We ran LDA on trigonal Te [P3₁21, trigonal] (remark: doubtful) and found that its elastic constant C44 is 49.86 GPa, its Poisson's ratio (Hill average) is 0.243, its longitudinal speed of sound in a polycrystal is 3.352 km/s, its transverse speed of sound in a polycrystal is 1.953 km/s and its elastic Debye temperature is 204.4 K. In experiments on Te (P3121), the C44 is 31.8 GPa (single crystal), the Poisson's ratio is 0.33 (hexagonal), the longitudinal speed of sound is 2610 m/s (hexagonal, 293 K), the transverse speed of sound is 1.41 km/s (polycrystal, 98% dense, ultrasonic pulse-echo) and the Debye temperature is 153 K (trigonal).
When ZrSiC₂ [R3m, rhombohedral] is calculated with PET-OMAD-S (machine-learned potential), the elastic constant C44 is 24.23 GPa, the Poisson's ratio (Hill average) is 0.346, the longitudinal speed of sound in a polycrystal is 7.199 km/s, the transverse speed of sound in a polycrystal is 3.495 km/s and the elastic Debye temperature is 494.5 K.
When Sn₂BiTaO₆ [R-3, rhombohedral] is calculated with MACE-MPA-0 (machine-learned potential), the elastic constant C44 is 47.18 GPa, the Poisson's ratio (Hill average) is 0.375, the longitudinal speed of sound in a polycrystal is 3.596 km/s, the transverse speed of sound in a polycrystal is 1.606 km/s and the elastic Debye temperature is 215.7 K.
When Fe₂Co₄InSi [R-3m, rhombohedral] is calculated with PET-OMat-S (machine-learned potential), the elastic constant C44 is 65.32 GPa.
We ran MACE-MPA-0 (machine-learned potential) on WSO₆ [P4/mmm, tetragonal] and found that its elastic constant C44 is 79.89 GPa.
We ran PBEsol+D3(BJ) on B2 AgMg (with the lattice vectors of AgCd) and found that its elastic constant C44 is 59.33 GPa. Experimentally, unstrained AgMg (B2, Pm-3m) has a C44 of 48 GPa (single crystal, 298 K).
We ran PET-OMat-S (machine-learned potential) on HfWVC₃ [P3m1, trigonal] and found that its elastic constant C44 is 209.6 GPa, its Poisson's ratio (Hill average) is 0.239, its longitudinal speed of sound in a polycrystal is 6.715 km/s, its transverse speed of sound in a polycrystal is 3.932 km/s and its elastic Debye temperature is 590.1 K.
We ran PET-OMat-S (machine-learned potential) on Cs₂Ni₃ZrF₁₂ [R-3m, rhombohedral] and found that its elastic constant C44 is 23.32 GPa, its Poisson's ratio (Hill average) is 0.258, its longitudinal speed of sound in a polycrystal is 4.333 km/s, its transverse speed of sound in a polycrystal is 2.476 km/s and its elastic Debye temperature is 318.0 K.